Simulation summary

We ran r2SCAN+rVV10 on monoclinic Ba₃Ge₂P₄ [C2/c] and found that its principal EFG component V_zz at the Ge site is -8.51 ×10²¹ V/m², its (V_xx − V_yy)/V_zz at the Ge site is 0.99, its Ge quadrupolar coupling constant C_Q (absolute value) is 40.3 MHz and its highest ν_NQR(Ge) is 6.15 MHz. When orthorhombic Ru₄ZnP₂ [Pnma] is calculated with DFT (r2SCAN), the principal EFG component V_zz at the Zn site is -7.59 ×10²¹ V/m², the (V_xx − V_yy)/V_zz at the Zn site is 0.85, the Zn quadrupolar coupling constant C_Q (absolute value) is 22.4 MHz and the highest ν_NQR(Zn) is 6.06 MHz. We ran r2SCAN+rVV10 on Ca2TeI2 [R-3m] and found that its principal EFG component V_zz at the I site is -1.74 ×10²¹ V/m², its (V_xx − V_yy)/V_zz at the I site is 0.00, its I quadrupolar coupling constant C_Q (absolute value) is 29.0 MHz and its highest ν_NQR(I) is 8.70 MHz. We ran DFT (r2SCAN) on barite-type BaCrO₄ and found that its principal EFG component V_zz at the Ba site is 8.79 ×10²¹ V/m², its (V_xx − V_yy)/V_zz at the Ba site is 0.47, its Ba quadrupolar coupling constant C_Q (absolute value) is 50.2 MHz, its highest ν_NQR(Ba) is 26.0 MHz, its principal EFG component V_zz at the Cr site is -1.53 ×10²¹ V/m² and its (V_xx − V_yy)/V_zz at the Cr site is 0.21. In the lab, it shows a field gradient asymmetry of 0.16 (for Cr, at room temperature, by nuclear magnetic resonance, on a powder). When hexagonal W₂Ni₃Si [P6₃/mmc] is calculated with DFT (r2SCAN), the principal EFG component V_zz at the W site is -17.6 ×10²¹ V/m², the (V_xx − V_yy)/V_zz at the W site is 0.00, the principal EFG component V_zz at the Ni site is 1.54 ×10²¹ V/m², the (V_xx − V_yy)/V_zz at the Ni site is 0.84, the Ni quadrupolar coupling constant C_Q (absolute value) is 6.02 MHz and the highest ν_NQR(Ni) is 3.34 MHz. We ran DFT (r2SCAN) on Y5Rh2Ga [I4/mcm] and found that its principal EFG component V_zz at the Rh site is -6.41 ×10²¹ V/m², its (V_xx − V_yy)/V_zz at the Rh site is 0.30, its principal EFG component V_zz at the Ga site is -0.13 ×10²¹ V/m², its (V_xx − V_yy)/V_zz at the Ga site is 0.00, its Ga quadrupolar coupling constant C_Q (absolute value) is 0.520 MHz and its highest ν_NQR(Ga) is 0.260 MHz. When Co4Ni8Cu [C2/m] is calculated with DFT (r2SCAN), the principal EFG component V_zz at the Cu site is -0.82 ×10²¹ V/m², the (V_xx − V_yy)/V_zz at the Cu site is 0.37, the Cu quadrupolar coupling constant C_Q (absolute value) is 4.35 MHz and the highest ν_NQR(Cu) is 2.23 MHz. We ran r2SCAN+rVV10 on C32H30Mn2N2O10 [P-1] and found that its principal EFG component V_zz at the N site is -7.51 ×10²¹ V/m², its (V_xx − V_yy)/V_zz at the N site is 0.19, its N quadrupolar coupling constant C_Q (absolute value) is 3.71 MHz, its highest ν_NQR(N) is 2.96 MHz, its principal EFG component V_zz at the Mn site is 3.20 ×10²¹ V/m² and its (V_xx − V_yy)/V_zz at the Mn site is 0.71. We ran DFT (r2SCAN) on rhombohedral Nb₃Mn₈Ga [R3m] and found that its principal EFG component V_zz at the Ga site is -2.28 ×10²¹ V/m², its (V_xx − V_yy)/V_zz at the Ga site is 0.63, its Ga quadrupolar coupling constant C_Q (absolute value) is 9.42 MHz and its highest ν_NQR(Ga) is 5.02 MHz. When monoclinic Au₃GeP₇ [P2₁/m] is calculated with DFT (r2SCAN), the principal EFG component V_zz at the Ge site is -3.79 ×10²¹ V/m², the (V_xx − V_yy)/V_zz at the Ge site is 0.73, the Ge quadrupolar coupling constant C_Q (absolute value) is 18.0 MHz and the highest ν_NQR(Ge) is 2.86 MHz. When hexagonal ordered Zr₀.₇₅Ti₀.₂₅ [P6₃/mmc] is calculated with DFT (r2SCAN), the principal EFG component V_zz at the Zr site is 4.49 ×10²¹ V/m², the (V_xx − V_yy)/V_zz at the Zr site is 0.35, the Zr quadrupolar coupling constant C_Q (absolute value) is 19.1 MHz, the highest ν_NQR(Zr) is 5.60 MHz, the principal EFG component V_zz at the Ti site is 1.72 ×10²¹ V/m² and the (V_xx − V_yy)/V_zz at the Ti site is 0.00. We ran r2SCAN+rVV10 on Fr2LiAlAs2 [Ibam] and found that its principal EFG component V_zz at the Al site is -0.20 ×10²¹ V/m², its (V_xx − V_yy)/V_zz at the Al site is 0.85, its Al quadrupolar coupling constant C_Q (absolute value) is 0.718 MHz, its highest ν_NQR(Al) is 0.194 MHz, its principal EFG component V_zz at the As site is -5.86 ×10²¹ V/m² and its (V_xx − V_yy)/V_zz at the As site is 0.19. When tetragonal TlInHfF₆ [P4₂nm] is calculated with DFT (r2SCAN), the principal EFG component V_zz at the Hf site is 9.44 ×10²¹ V/m², the (V_xx − V_yy)/V_zz at the Hf site is 0.81, the Hf quadrupolar coupling constant C_Q (absolute value) is 769 MHz and the highest ν_NQR(Hf) is 153 MHz. We ran DFT (r2SCAN) on cubic Sc₆Ga₂CN [Fm3̄m] and found that its principal EFG component V_zz at the N site is 0.00 ×10²¹ V/m². When orthorhombic ZrSnGe [Cmcm] is calculated with DFT (r2SCAN), the principal EFG component V_zz at the Zr site is 1.03 ×10²¹ V/m², the (V_xx − V_yy)/V_zz at the Zr site is 0.73, the Zr quadrupolar coupling constant C_Q (absolute value) is 4.37 MHz, the highest ν_NQR(Zr) is 1.21 MHz, the principal EFG component V_zz at the Sn site is -13.2 ×10²¹ V/m² and the (V_xx − V_yy)/V_zz at the Sn site is 0.06. When tetragonal Sr₂CaZn [P4mm] is calculated with DFT (r2SCAN), the principal EFG component V_zz at the Ca site is 1.05 ×10²¹ V/m², the (V_xx − V_yy)/V_zz at the Ca site is 0.00, the Ca quadrupolar coupling constant C_Q (absolute value) is 1.04 MHz, the highest ν_NQR(Ca) is 0.222 MHz, the principal EFG component V_zz at the Zn site is 0.36 ×10²¹ V/m² and the (V_xx − V_yy)/V_zz at the Zn site is 0.00.